Within LDA, the (10-10) surface of Mg2CdZn3O6 (space group P31m) (9.9 Å film) (remark: doubtful: it includes the strain energy of another functional's geometry) is found to have an E_surf of 1.49 J/m².
Within PBE, the (001) surface of monoclinic Ni₃Al₄ intermetallic (space group C2/m, No. 12) (9.1-Å-thick slab) is found to have an average nearest-neighbor distance ⟨d_NN⟩ of 2.401 Å, a slab thickness d between the centres of the outermost atoms of 7.504 Å and a shortest nearest-neighbor distance of 2.361 Å.
Within MACE-MPA-0 (machine-learned potential), Ga substituting for Cd in CdAs2 (space group I4122) (1 in 8) is found to have a ΔE_sub of 0.18 eV.
orthorhombic aluminum hydride AlH₃ (space group Pnnm, No. 58) was studied in HSE06@PBE, where its theoretical largest spacing between adjacent energy levels near the Fermi level equals 4.227 eV and its theoretical energy gap between occupied and unoccupied states equals 4.227 eV. As measured, AlH3 (R-3c) has an optical gap of 3.72 eV (powder, UV-vis diffuse reflectance absorption edge).
A film with its surfaces parallel to the (101̄1) planes of calcium zinc antimonide CaZn₂Sb₂ (~14 Å thick, outermost Zn replaced by Mg) was studied in PBE, where its valence band maximum below the vacuum level equals 3.49 eV.
The (112̄0) surface of rhombohedral ordered In₀.₈Ga₀.₂P (space group R3m, No. 160) (8.3-Å-thick slab) was studied in PBE, where its valence band maximum below the vacuum level equals 5.28 eV.
monoclinic ZrAsPS₆ (space group Pm, No. 6) was studied in PBE, where its average distance d_avg from P to the 4 nearest atoms equals 2.135 Å and its average distance d_avg from As to the 4 nearest atoms equals 2.252 Å.
The (110) surface of tetragonal strontium magnesium selenide SrMgSe₂ (space group P4/mmm, No. 123) (5.9-Å-thick slab) was studied in HSE06@PBE, where its theoretical E_g equals 2.34 eV.
cubic Cd₃Sb₂P₄ (space group P4̄3m, No. 215) was studied in PBE, where its maximum phonon frequency at Γ (simulation cell) equals 248.4 cm-1.
The (110) surface of orthorhombic ruthenium zinc boride RuZnB₄ (space group Pmm2, No. 25) (7.3-Å-thick slab) was studied in PET-OMat-S (machine-learned potential), where its E_surf equals 0.62 J/m².
Within r2SCAN, a neutral V_Zr center (next to 2 S and 4 Se) in triclinic Sn₂Zr₂S₃Se₅ (space group P1, No. 1) (supercell size: 24 atoms) is found to have a theoretical largest spacing between adjacent energy levels near the Fermi level of 0.883 eV and a theoretical energy gap between occupied and unoccupied states of 0.883 eV.
A freestanding sheet of monoclinic ordered Hf₀.₇₅Zr₀.₂₅Se₂ (space group P2/m, No. 10) (layer number N = 1) was studied in HSE06@PBE, where its E_vac − E_CBM equals 4.67 eV.
A neutral V_As center (next to 2 Ga and 2 In) in orthorhombic GaIn₂PAs₂ (space group Imm2, No. 44) (supercell size: 30 atoms) was studied in PBEsol (remark: doubtful), where its M_tot per cell equals 0.461 Bohr magnetons and its largest on-site spin moment equals 0.029 Bohr magnetons.
Within PBE, a film with its surfaces parallel to the (112̄0) planes of calcium nitride Ca₂N (~9 Å thick, outermost Ca replaced by Mg) is found to have an average DOS within approximately ±0.2 eV of the Fermi level of 0.379 states/eV per atom.
Within PBEsol, the (100) surface of monoclinic cadmium zinc sulfide Cd₂ZnS₃ (space group C2, No. 5) (18.0-Å-thick slab) is found to have an E_vac − E_CBM of 4.46 eV.
Within r2SCAN, the (101) surface of tetragonal Cu₂Al₃ intermetallic (space group I4/mmm, No. 139) (5.4-Å-thick slab) is found to have an average DOS within approximately ±0.2 eV of the Fermi level of 0.452 states/eV per atom.
Within LDA, the (010) surface of orthorhombic ruthenium iridium oxide RuIrO₄ (space group Cmmm, No. 65) (6.3-Å-thick slab) is found to have an average DOS within approximately ±0.2 eV of the Fermi level of 0.618 states/eV per atom.
Within r2SCAN, the (001) surface of HfTa2Si6 (space group C222) (13.3 Å film) is found to have an average nearest-neighbor distance ⟨d_NN⟩ of 2.577 Å, a slab thickness d between the centres of the outermost atoms of 11.23 Å and a shortest nearest-neighbor distance of 2.551 Å.
A sheet of BiI3 (space group P-31m) (1 layer) was studied in SCAN, where its valence band maximum below the vacuum level equals 6.71 eV. Measurements on BiI3 (R-3) find an ionisation energy of 6.3 eV (film, ultraviolet photoelectron spectroscopy).
tetragonal PdNiAu₂ intermetallic (space group P4/mmm, No. 123) was studied in EAM (force field), where its stiffness matrix element C44 equals 62.46 GPa and its polycrystalline Poisson's ratio ν (Hill average) equals 0.388.
hcp Ag (space group P6₃/mmc, No. 194) was studied in PBE, where its average DOS within approximately ±0.2 eV of the Fermi level equals 0.293 states/eV per atom and its ⟨v_F⟩ equals 13.16 10⁵ m/s.
Within r2SCAN+rVV10, a sheet of NbMoSe4 (space group Cm) (1 layer) is found to have an average DOS within approximately ±0.2 eV of the Fermi level of 0.616 states/eV per atom.
orthorhombic SnTiZrBa₃O₉ (space group Amm2, No. 38) was studied in LDA, where its m_e* equals 1.79 m₀.
A freestanding sheet of hexagonal ordered GaTe₀.₅Se₀.₅ (space group P6₃mc, No. 186) (layer number N = 1) was studied in r2SCAN+D3(BJ) (remark: doubtful: it includes the strain energy of another functional's geometry), where its formation enthalpy equals -0.47 eV/atom.